DFT results

| Crystal | Symmetry | Case | Functional | Remark | Result | experiment |
|---|---|---|---|---|---|---|
| B1 aluminum nitride | - | -1.5% uniaxial strain along [001] | r²SCAN | - | mean atomic volume 8.2 Å³ per atom | unstrained AlN (P63mc): volume = 10.43 Å³/atom (diffraction) |
| CsRbCd2Bi2 | P4mm | - | PBEsol | - | mean atomic volume 36.5 Å³ per atom | - |
| Ti7Mo | P4/mmm | - | SevenNet-0 (machine-learned potential) | doubtful: it relaxed to a cell whose proportions differ from the given one's by over 8% | K_0 118 GPa | - |
| GeIn2S4 | C2/m | - | PBEsol | - | orientationally averaged effective hole mass (harmonic average) 0.345 mₑ | - |
| BaIrGeO6 | P312 | +2% biaxial strain in the (0001) plane, other dimensions held | HSE06 | doubtful | calculated VBM–CBM gap 1.06 eV | - |
| Hf2VCr2N5 | R3m | - | MACE-MPA-0 (machine-learned potential) | - | formation energy -1.09 eV/atom | - |
| LiTiPtGa | F-43m | - | RPA@r2SCAN | - | formation energy -0.82 eV/atom | - |
| carbon dioxide phase III | - | at 0.5 GPa | HSE06+D3 | doubtful: two programs disagree under rVV10 | lattice parameter b 4.882 Å; volume change -5.287 % | - |
| Mn6BSi2 | P-62m | spins alternating (0001) planes | SCAN | - | net spin moment 0.78 μ_B/atom | - |
| MgInMnCl6 | P312 | - | HSE06 | - | calculated VBM–CBM gap 0.00 eV | - |
| SrCu2O3 | Pmmn | at 20 GPa | OFR2 | - | near-Fermi-level density of states (DOS, window half-width ≈ 0.4 eV) 0.287 states/eV per atom | - |
| Hg2Ge2SeO | P21/m | - | HSE06 | - | calculated direct band gap 0.793 eV; median ħω of optical transitions 2.292 eV | - |
| RuPtAgAl | F-43m | - | PBEsol | doubtful: the average over energy may be far from the value at the Fermi level itself, and can even change the other way | near-Fermi-level density of states (DOS, window half-width ≈ 0.2 eV) 1.139 states/eV per atom | - |
| 3R-niobium disulphide | - | - | LDA | - | optical reflectivity at a wavelength of 589 nm 29.09 %; real part of the complex refractive index at 589 nm 3.325; Im(ñ) at 589 nm 0.226; real part of the complex refractive index at 193 nm 1.750; Im(ñ) at 193 nm 2.283 | - |
| BaTiO3 | Amm2 | - | r²SCAN | - | lowest optical phonon frequency at Γ (imaginary shown as negative) -73.40 cm⁻¹; ε_∞ (isotropic average) 5.294; long-wavelength index of refraction (isotropic average) 2.301 | refractive index = 2.395 (orthorhombic, at 589 nm, least principal value); BaTiO3 (P4mm): electronic permittivity = 5.76 (square of refractive index) |
| Sc2Zr3Co2 | C2/m | at 1.5 GPa | HSE06 | - | mean atomic volume 19.3 Å³ per atom | - |
| cubic perovskite RbPbCl3 | Pm-3m | - | WC | - | total energy with respect to the R-3c structure 36.00 meV atom⁻¹ | - |
| Sr2MgPb3 | Cm | - | PET-OMat-S (machine-learned potential) | - | arithmetic mean of the Voigt and Reuss shear moduli 12.15 GPa; VRH Young's modulus 31.84 GPa; Poisson's ratio (Hill) 0.310; isotropic aggregate V_P 2.547 km s⁻¹; S-wave velocity of the polycrystalline material 1.337 km s⁻¹; Θ_D (elastic) 138.2 K | - |
| Nb4Mo2Co7 | R3m | +1.2% biaxial strain in the (0001) plane | PBEsol | - | lattice strain perpendicular to the (0001) planes -0.807 % | - |
| AuCu I | - | +1.6% uniaxial strain along [110] | r²SCAN | - | mean atomic volume 14.5 Å³ per atom | unstrained AuCu (P4/mmm): volume = 14.39 Å³/atom (diffraction) |
| Bi2AlS4Cl | C2/m | - | PBEsol | - | calculated direct band gap 1.788 eV | - |
| Hf3GaN2 | Immm | - | LDA | doubtful: it includes the strain energy of another functional's geometry | formation energy -1.25 eV/atom | - |
| Fe8Co3Pt2Ni3 | Amm2 | - | r²SCAN | - | net spin moment 1.93 μ_B/atom | - |
| BaRhSO6 | P312 | +1.5% shear strain between [0001] and [11-20] | AM05 | - | net spin moment 0.01 μ_B/atom | - |